When NpRh2Ge2 [I4/mmm, No. 139] is calculated with HSE06, the density of electronic states g(E) within roughly 0.2 eV on either side of the Fermi level is 0.328 states/eV per atom, the spin polarisation of the electronic states near the Fermi level is 6.93 % and the largest single-site spin moment (m_max) is 3.815 μB. We ran r²SCAN+D3(BJ) on AsP3 [R3m] and found that its R(589 nm) is 38.06 %, its RI at 589 nm is 3.834, its 589 nm extinction coefficient is 1.181, its RI at 193 nm is 1.465 and its 193 nm extinction coefficient is 2.930. When Hf2V3Rh [R-3m, No. 166] is calculated with OFR2 (remark: doubtful: it includes the strain energy of another functional's geometry), the E_f is -0.36 eV per atom. When C6H18AlCl3N2 [Pnma, No. 62] (ε_[100] = -1%, uniaxial) is calculated with HSE06+D3, the calculated VBM–CBM gap is 7.37 eV. We ran PBEsol+U on Co2BiAsS2 [P2_1, No. 4] (with the lattice vectors of Ir2BiAsS2) and found that its calculated VBM–CBM gap is 0.41 eV. We ran PBEsol+SOC on CsCl-type NpSe and found that its total magnetic moment per atom is 2.12 Bohr magnetons per atom. In the lab, TiPd (Pm-3m) shows a volume of 16.08 Å³/atom (diffraction). When TiPd [P4/nmm, No. 129] is calculated with r2SCAN, the volume per atom is 15.8 A^3/atom. We ran HSE06 on Sr2CaMgCl8 [Pmmm] and found that its density is 2.455 g cm⁻³ and its mean nearest-neighbor separation is 2.678 Å. When unstrained CdSe (hexagonal, P63mc) is measured, the band gap is 1.74 eV. When wurtzite CdSe (ε_[1-100] = -2.4%, uniaxial) is calculated with PBEsol, the calculated VBM–CBM gap is 0.47 eV. We ran PBEsol on ordered Hg0.2Zn0.8S0.6Se0.4 [Imm2, No. 44] and found that its calculated VBM–CBM gap is 0.82 eV. When ordered Mg0.25Cd0.75Se0.25Te0.75 [Cm, No. 8] is calculated with PBEsol, the E_f is -0.54 eV per atom. We ran HSE06 on η-AuSn4 [Ccce, No. 68] and found that its density of electronic states g(E) within roughly 0.2 eV on either side of the Fermi level is 0.385 states/eV per atom.